| crystal | space group | case | theory | remark | result | experiment |
|---|---|---|---|---|---|---|
| ZnAuZr | No. 194 | - | r²SCAN | - | N(E) within ~0.2 eV of E_F 0.451 states/eV per atom; polarization-averaged intraband plasma energy 5.370 eV; Drude ħω_p (ab-plane component) 3.590 eV; ω_p ∥ c 7.794 eV; orientationally averaged ρλ figure of merit 11.25 10⁻¹⁶ Ω m²; ρλ figure of merit for basal-plane transport 23.57 10⁻¹⁶ Ω m² | - |
| Ba4P2S | Cmce | - | HISS+SOC | - | calculated band-gap energy 1.5 eV | - |
| zinc-blende HgSe | F-43m | - | PBEsol | without LO-TO splitting | maximum zone-center phonon frequency (no LO-TO splitting) 124 cm⁻¹ | highest zone-centre phonon = 132 cm⁻¹ (far-infrared reflectivity) |
| TlGeSbI6 | No. 149 | - | vdW-DF2 | - | calculated minimum direct energy gap 1.704 eV | - |
| Zr2LaKO6 | No. 44 | - | PBEsol | - | E_f -3.3 eV per atom | - |
| CdN6 | C2 | +2.4% uniaxial strain along [100] | DD-r²SCANH | - | calculated minimum direct energy gap 4.985 eV | - |
| MnCu2Ba2O2Se2 | No. 139 | - | PBEsol+SOC | - | net magnetic moment μ 0.5 μB per atom | - |
| Zn2Cd3S4Te | No. 160 | - | r²SCAN | without LO-TO splitting | maximum zone-center phonon frequency (no LO-TO splitting) 327 cm⁻¹ | - |
| AuAgSe2 | No. 12 | - | PBEsol | - | atomic volume 22 A^3/atom | - |
| Zn2RuY | No. 139 | - | optB88-vdW | - | calculated band-gap energy 0.0 eV | - |
| Al3Cu2 | No. 164 | ε_[11-20] = +1%, uniaxial | EAM (force field) | without LO-TO splitting | maximum zone-center phonon frequency (no LO-TO splitting) 401 cm⁻¹ | - |
| Ca3MgTe4 | P-43m | - | r²SCAN | - | electron effective mass 0.33 m0 | - |
| Cu2FeSr3O6 | No. 12 | - | HSE06 | - | maximum atom-resolved spin moment 2.744 μB | - |
| ZrNiF6 | No. 225 | - | PET-OMat-S (machine-learned potential) | without LO-TO splitting | maximum zone-center phonon frequency (no LO-TO splitting) 656 cm⁻¹ | - |
| Cu4Zn5 | No. 139 | - | v2-sregTM | - | calculated band-gap energy 0.0 eV | - |
| GaAl2Sb3 | P31m | - | LDA | - | calculated band-gap energy 0.4 eV | - |